Zr3S3Se2Te (space group #156); DFT-LDA; elastic constant C33 49.26 GPa; elastic constant C44 13.89 GPa; Poisson's ratio (Hill average) 0.226
TiVGe (space group #25); WC (remark: doubtful: it includes the strain energy of another functional's geometry); formation energy -0.48 eV/atom
Sn3S3Se2Te (space group #156); r²SCAN+rVV10; density 5.317 g/cm³; mean distance to the nearest neighbour 2.670 Å; lattice constant a 3.780 Å; lattice constant c 18.62 Å; mean distance from the Sn site to its 6 nearest neighbours 2.686 Å
NaGeSb (space group #186), +2% biaxial strain in the (0001) plane; GGA-PBEsol; volume 28.0 Å³/atom
HfPdIn (space group P63/mmc); MACE-MPA-0 (machine-learned potential); shear modulus (Hill average) 46.10 GPa; Young's modulus (Hill average) 123.7 GPa; elastic constant C11 224.4 GPa; elastic constant C12 131.5 GPa; elastic constant C13 77.47 GPa; elastic constant C33 176.8 GPa
Zr6Ta3Ir2Rh (space group Cmmm), +2.25% biaxial strain in the (100) plane, other dimensions held; DFT-LDA; density of states within about 0.4 eV of the Fermi level 0.941 states/eV per atom
MoF3 (space group R-3c); RPA@r²SCAN (remark: not the ground state); formation energy -2.33 eV/atom
CuScTe2 (space group R3m); r²SCAN; formation energy -0.72 eV/atom
BaCuGe2 (space group #166), on the lattice of BaPdGe2; HSE; theoretical band gap 0.00 eV
TaAlN (space group #129); HSE; theoretical band gap 0.00 eV
Nb4Ir4Ga2BiSb (space group #82); r²SCAN; lowest optical phonon at the zone centre (negative if imaginary) 91.26 cm⁻¹
YPdIn (space group P-62m); LDA (VWN); density of states within about 0.2 eV of the Fermi level 0.700 states/eV per atom
LiIrTe2 (space group #166); HSE; volume 23.1 Å³/atom
LaAgPdIn (space group #160); PET-OMat-S (machine-learned potential); volume 24.0 Å³/atom
LaGe (space group P21/m); SevenNet-l3i5 (machine-learned potential); volume 27.2 Å³/atom; vs experiment: LaGe (Cmcm): volume 26.46 Å³/atom (diffraction)
Zn2Al (space group C2/m); r²SCAN; mean distance from the Zn site to its 12 nearest neighbours 2.764 Å
BaSiF6 (space group R-3); r²SCAN+D3(BJ)-ATM (remark: without LO-TO splitting); highest zone-center phonon frequency 749 cm-1
MoWAu10 (space group C2/m); r²SCAN; density of states within about 0.4 eV of the Fermi level 0.482 states/eV per atom; spin polarisation near the Fermi level 11.22 %; highest zone-centre vibration of the computed cell 166.4 cm⁻¹; largest spin moment on one atom 2.600 μB
LaIrGe2Sn (space group I4mm); rev-vdW-DF2; formation energy -0.54 eV/atom
Mg2ZrO4 (space group #12); DFT-LDA; bulk modulus 145 GPa
ordered Mo0.5W0.5Se3 (space group #12); r²SCAN; mean distance from W to its 6 nearest neighbours 2.481 Å; mean distance from Mo to its 6 nearest neighbours 2.488 Å
Pb3Sn2S3Se2 (space group #160), at 2 GPa; revPBE0+SOC; volume 26.5 Å³/atom
2H-BaNiO3 (space group P63/mmc), -1% uniaxial strain along [0001]; HISS+SOC; volume 12.9 Å³/atom; vs experiment: unstrained BaNiO3 (P63/mmc): volume 13.20 Å³/atom (diffraction)
GeSe2 (space group I41/amd); HISS; theoretical band gap 0.00 eV; vs experiment: GeSe2 (amorphous): optical gap 2.18 eV (298 K, Tauc gap)